{"formula": "K4HgGa12Sb4P6", "sg": "I-43m", "xc": "HSE06 hybrid DFT", "calculated least direct gap [eV]": 1.75}
{"formula": "ordered Cs2.5Rb0.5InBiAs", "sg": "C2/m, monoclinic", "xc": "HSE06 hybrid DFT", "calculated least direct gap [eV]": 0.94, "calculated band gap with spin-orbit coupling [eV]": 0.60}
{"formula": "Al2CTe", "sg": "Pna21, orthorhombic", "xc": "HSE06 hybrid DFT", "calculated least direct gap [eV]": 2.24}
{"formula": "Ag3VTe4", "sg": "P-43m", "xc": "HSE06 hybrid DFT", "calculated least direct gap [eV]": 1.34}
{"formula": "HfTi2O6", "sg": "Pbcn", "xc": "HSE06 hybrid DFT", "calculated least direct gap [eV]": 4.87}
{"formula": "KTaSeS", "sg": "P63mc", "xc": "HSE06 hybrid DFT", "calculated least direct gap [eV]": 1.72, "calculated band gap with spin-orbit coupling [eV]": 1.17}
{"formula": "AgCd2InS4", "sg": "Cm", "xc": "HSE06 hybrid DFT", "calculated least direct gap [eV]": 1.26}
{"formula": "MnCoSi4", "sg": "C2/m, monoclinic", "xc": "r2SCAN meta-GGA", "calculated least direct gap [eV]": 0.47}
{"formula": "GdYH2O2", "sg": "P-4m2, tetragonal", "xc": "HSE06 hybrid DFT", "calculated least direct gap [eV]": 4.97, "calculated band gap with spin-orbit coupling [eV]": 4.69}
{"formula": "AuS (gold monosulfide)", "sg": "I41/a, tetragonal", "xc": "HSE06 hybrid DFT", "calculated least direct gap [eV]": 1.28}
{"formula": "GdTa3O6", "sg": "P6322, hexagonal", "xc": "HSE06 hybrid DFT", "calculated least direct gap [eV]": 2.36, "calculated band gap with spin-orbit coupling [eV]": 1.96}
{"formula": "Ru3ZnSi4", "sg": "P-4n2", "xc": "HSE06 hybrid DFT", "calculated least direct gap [eV]": 0.90, "density [g/cm³]": 7.47, "energy above competing phases [meV/atom]": 70}
{"formula": "Cu4TiSe4", "sg": "P-43m", "xc": "HSE06 hybrid DFT", "calculated least direct gap [eV]": 2.27, "density [g/cm³]": 5.64, "energy above competing phases [meV/atom]": 6, "observed": "smallest direct gap 1.35 eV (cubic, Cu-disordered, powder, UV-Vis spectrophotometry)"}
{"formula": "ReSeS (rhenium selenide sulfide)", "sg": "C2/c, monoclinic", "xc": "HSE06 hybrid DFT", "calculated least direct gap [eV]": 1.88, "observed": "ReSeS (alloy, P-1): optical gap 1.39 eV (exciton peak in optical absorption)"}
{"formula": "SiB8O8F12", "sg": "P1, triclinic", "xc": "HSE06 hybrid DFT", "calculated least direct gap [eV]": 10.46}
{"formula": "HfAs2O7 (hafnium pyroarsenate)", "sg": "P21/c, monoclinic", "xc": "HSE06 hybrid DFT", "calculated least direct gap [eV]": 6.22, "density [g/cm³]": 4.46, "energy above competing phases [meV/atom]": -54}
{"formula": "AlWO4", "sg": "C2/m", "xc": "HSE06 hybrid DFT", "calculated least direct gap [eV]": 2.39, "calculated band gap with spin-orbit coupling [eV]": 2.32}
{"formula": "FeN (iron mononitride)", "sg": "F-43m, cubic", "xc": "HSE06 hybrid DFT", "calculated least direct gap [eV]": 2.41}
{"formula": "LiBr (lithium bromide)", "sg": "P63/mmc, hexagonal", "xc": "HSE06 hybrid DFT", "calculated least direct gap [eV]": 6.18, "observed": "LiBr (NaCl structure, Fm-3m): band gap 7.6 eV"}
{"formula": "Tl5SrTiNbSe8", "sg": "Pc", "xc": "HSE06 hybrid DFT", "calculated least direct gap [eV]": 2.45, "calculated band gap with spin-orbit coupling [eV]": 2.25}
{"formula": "BeZnSb4", "sg": "P41", "xc": "HSE06 hybrid DFT", "calculated least direct gap [eV]": 1.56}
{"formula": "LiBa2InTe3", "sg": "P63mc, hexagonal", "xc": "HSE06 hybrid DFT", "calculated least direct gap [eV]": 2.11, "calculated band gap with spin-orbit coupling [eV]": 1.82}
{"formula": "K2Pd3Te4", "sg": "P4/nmm, tetragonal", "xc": "HSE06 hybrid DFT", "calculated least direct gap [eV]": 1.15, "calculated band gap with spin-orbit coupling [eV]": 0.83, "density [g/cm³]": 4.70, "energy above competing phases [meV/atom]": 112}
{"formula": "Mg2TiN2F2", "sg": "R-3m, rhombohedral", "xc": "HSE06 hybrid DFT", "calculated least direct gap [eV]": 2.71}
{"formula": "NpWO6", "sg": "P4/nmm, tetragonal", "xc": "r2SCAN+U", "calculated least direct gap [eV]": 1.31}
{"formula": "La8Ge10Si8O13", "sg": "P-3m1, trigonal", "xc": "HSE06 hybrid DFT", "calculated least direct gap [eV]": 1.33}
{"formula": "RbScTi2O6", "sg": "R-3", "xc": "PBE0", "calculated least direct gap [eV]": 6.00, "calculated band gap with spin-orbit coupling [eV]": 5.95, "density [g/cm³]": 3.32, "energy above competing phases [meV/atom]": 30}
{"formula": "ZnO (zinc monoxide)", "sg": "P4/nmm, tetragonal", "xc": "HSE06 hybrid DFT", "calculated least direct gap [eV]": 2.28, "observed": "ZnO (wurtzite, P63mc): band gap 3.2 eV"}
{"formula": "LiGaGe2Si5As2", "sg": "P1, triclinic", "xc": "HSE06 hybrid DFT", "calculated least direct gap [eV]": 1.62}
{"formula": "SiS2 (silicon(IV) sulfide)", "sg": "I41/a, tetragonal", "xc": "HSE06 hybrid DFT", "calculated least direct gap [eV]": 4.38, "density [g/cm³]": 1.69, "energy above competing phases [meV/atom]": -440, "observed": "SiS2 (orthorhombic, Ibam): density 2.02 g/cm³"}
{"formula": "3R-molybdenum(IV) sulfide", "sg": "R3m, rhombohedral", "xc": "HSE06+D3", "calculated least direct gap [eV]": 2.35, "density [g/cm³]": 5.34, "energy above competing phases [meV/atom]": -259, "observed": "density 5.0098 g/cm³ (3R, single crystal)"}
{"formula": "CeOBr2", "sg": "P63/mmc, hexagonal", "xc": "HSE06+D3", "calculated least direct gap [eV]": 2.13, "calculated band gap with spin-orbit coupling [eV]": 1.77, "density [g/cm³]": 5.88, "energy above competing phases [meV/atom]": 82}